First-principles data

- LaCo$_4$Al$_3$ in R$\bar{3}$m: GGA-PBEsol atomic volume 14.1 Å^3/atom
- Hf$_2$Mo$_3$Cr in R$\bar{3}$m: r2SCAN-L atomic volume 17.2 Å^3/atom
- W3Te4 in P63/m: vdW-DF-cx atomic volume 23.5 Å^3/atom
- In$_2$AlGaSe$_4$ in P1, -1.6% (001) biaxial strain: GGA-PBEsol atomic volume 25.3 Å^3/atom
- Mg$_2$LaY$_3$ in P4/mmm: GGA-PBEsol atomic volume 28.6 Å^3/atom
- NbTi$_5$C$_6$ in P$\bar{3}$m1: GFN1-xTB (tight binding) atomic volume 9.3 Å^3/atom
- NaGaSnS$_4$ in I$\bar{4}$: PET-OMAD-S (machine-learned potential) atomic volume 25.7 Å^3/atom
- NaLi$_5$ in P$\bar{6}$2m: DFT-LDA atomic volume 21.5 Å^3/atom
- molybdenum diphosphide (MoP$_2$) in C2/m, at p = 3 GPa: r2SCAN meta-GGA atomic volume 14.4 Å^3/atom
- CuPbAsO4 in P-1: PET-OMat-S (machine-learned potential) atomic volume 16.8 Å^3/atom
- RhCuAl$_4$ in R$\bar{3}$m: r2SCAN meta-GGA atomic volume 16.2 Å^3/atom
- Ba$_2$Cl$_5$ in Ibam: HSE06 hybrid DFT atomic volume 28.5 Å^3/atom
- SrZrN$_2$ in P4/nmm: CHGNet 0.3.0+D3(BJ) (machine-learned potential) atomic volume 16.9 Å^3/atom
- ScHf4 in I4/m: r2SCAN meta-GGA atomic volume 22.7 Å^3/atom
- ordered In$_{0.875}$Al$_{0.125}$P in R3m: GGA-PBEsol atomic volume 24.7 Å^3/atom
- BiAlO$_3$ in P4mm, at p = 5 GPa: WC atomic volume 10.6 Å^3/atom
- TiAg$_3$Se$_4$ in P$\bar{4}$3m: mBEEF atomic volume 30.3 Å^3/atom
- Mn$_3$Ir in Pm$\bar{3}$m: r2SCAN meta-GGA atomic volume 15.0 Å^3/atom
- Ta$_2$W$_3$Ru$_2$ in R$\bar{3}$m: BEEF-vdW atomic volume 16.2 Å^3/atom
- Cu$_3$NiAl$_8$ in Pm$\bar{3}$m: r2SCAN meta-GGA atomic volume 15.5 Å^3/atom
- Ti$_4$Pt$_4$Ge$_3$Si in Pmm2: PET-OMat-S (machine-learned potential) atomic volume 17.7 Å^3/atom
- Rh$_2$ZnSi$_2$ in P4/mbm: DFT-LDA atomic volume 13.3 Å^3/atom
- NiGa in Cmcm: MACE-MPA-0 (machine-learned potential) atomic volume 12.8 Å^3/atom [measured: NiGa (Pm-3m): volume = 12.09 Å³/atom (diffraction)]
- CdHgZn$_2$Te$_4$ in Cm, +1% [100] uniaxial strain: Stillinger-Weber (force field) atomic volume 31.1 Å^3/atom
- Ba$_2$ZnO$_2$ClBr in I4mm: GAM atomic volume 23.0 Å^3/atom
- MgThBr$_6$ in C2/m: PET-MAD-S 1.6+D3(BJ) (machine-learned potential) atomic volume 32.7 Å^3/atom
- Mg4Hg2Se2TeS3 in C2: GGA-PBEsol atomic volume 26.2 Å^3/atom
- HfZr$_2$Cu in P4/mmm, +0.8% (001) biaxial strain: r2SCAN+SOC atomic volume 20.1 Å^3/atom
- MoHfSe₂Te₂ in #156: r2SCAN+rVV10 atomic volume 25.3 Å^3/atom
- ScRu3C in Pm-3m: HSE06 hybrid DFT atomic volume 13.1 Å^3/atom
- Ca2RhNiZn in Imm2, at 3 GPa: GGA-PBEsol atomic volume 18.3 Å^3/atom
- V$_2$CrCo$_6$Al$_3$ in Immm: r2SCAN meta-GGA atomic volume 11.6 Å^3/atom